DFT results

* CdHgPCl in Pmm2, +1.2% biaxial strain in the (010) plane: PBE+D3(BJ) strain-induced change in total energy 1.547 meV/atom, mean in-plane stress (negative in compression) 0.736 GPa
* 2H-WSe<sub>2</sub>, +1% isotropic strain within the (0001) plane: rev-vdW-DF2 V/N 21.3 A^3/atom [measured: unstrained WSe2 (P63/mmc): volume 20.26 Å³/atom (diffraction)]